Simulation summary

When tetragonal ordered In0.2Sc0.8N (space group I4/m) ((001) plane strained biaxially by +1.5%) is calculated with r2SCAN, the volume is 12.0 Å3/atom.

When Sr2Zn2InGa5 (space group C2) is calculated with r2SCAN+SOC, the volume is 21.4 Å3/atom.

When tetragonal Co4CuIn3 (space group P4/mmm) is calculated with PET-OMat-S (machine-learned potential), the volume is 14.3 Å3/atom.

When Au6Sn5 (space group C2/c) is calculated with PET-OMat-S (machine-learned potential), the volume is 23.4 Å3/atom.

We ran MACE-MPA-0+D3(BJ) (machine-learned potential) on tetragonal ordered Mg1.5Zn0.5SnO3 (space group P4mm) and found that its volume is 15.7 Å3/atom.

We ran PBEsol on tetragonal Pb4SnS4Te (space group I4mm) and found that its volume is 27.7 Å3/atom.

When BeCdSeTe (space group P-4m2) is calculated with PET-OMat-S (machine-learned potential), the volume is 25.9 Å3/atom.

We ran r2SCAN on cubic Mn2CoAl (space group F-43m) and found that its volume is 12.9 Å3/atom.

When cubic AgTi7 (space group Fm-3m) is calculated with rMS-RPBEl, the volume is 17.4 Å3/atom.

When Ta2SiC (space group P63/mmc) is calculated with r2SCAN, the volume is 13.8 Å3/atom.

When orthorhombic ordered Ga0.5In0.5As (space group Pmc21) is calculated with vdW-DF3-opt2, the volume is 26.0 Å3/atom.

We ran PBEsol on tetragonal Ca5Bi2O2 (space group P4/mmm) ((001) plane strained biaxially by +2.4%) and found that its volume is 24.4 Å3/atom.

We ran PBEsol on tetragonal Ba2PrRuO6 (space group P4/mmm) and found that its volume is 14.5 Å3/atom.

When CuPt-ordered Ga2PAs (space group R3m) (at 2 GPa) is calculated with CHGNet 0.3.0 (machine-learned potential), the volume is 21.4 Å3/atom.

When orthorhombic V2WO8 (space group Cmm2) ((001) plane strained biaxially by +0.5%) is calculated with r2SCAN, the volume is 12.9 Å3/atom.

We ran r2SCAN+D3(BJ) on trigonal ordered Hf0.75Zr0.25Se0.75Te1.25 (space group P3m1) (at a pressure of 4 GPa) and found that its volume is 25.9 Å3/atom.

We ran PET-OMAD-S (machine-learned potential) on tetragonal TiPt2Al5 (space group I4/mmm) and found that its volume is 15.0 Å3/atom.

We ran PET-OMAD-S (machine-learned potential) on Sn3Hg3Se2Te4 (space group C2/m) (C2/m order with 50% unlike pairs) and found that its volume is 27.4 Å3/atom.

We ran SG4 on monoclinic NiGe2 (space group C2/m) and found that its volume is 14.7 Å3/atom.

We ran r2SCAN+rVV10 on orthorhombic C4H10N2O4 (space group P212121) (at a pressure of 8 GPa) and found that its volume is 6.4 Å3/atom. Experiment gives C4H10N2O4 (P212121) at ambient pressure a volume of 8.11 Å³/atom (diffraction).

We ran r2SCAN on CaGa2SiO6 (space group Cc) and found that its volume is 11.2 Å3/atom.

When tetragonal Ca7Bi3O2 (space group I4/mmm) ((001) plane strained biaxially by +0.8%) is calculated with r2SCAN+D3(BJ), the volume is 24.7 Å3/atom.

We ran PET-OMat-S (machine-learned potential) on monoclinic Y3ScGeBiTe2 (space group Pm) and found that its volume is 28.3 Å3/atom.

We ran r2SCAN on Ga6AlN2As5 (space group Cm) and found that its volume is 18.9 Å3/atom.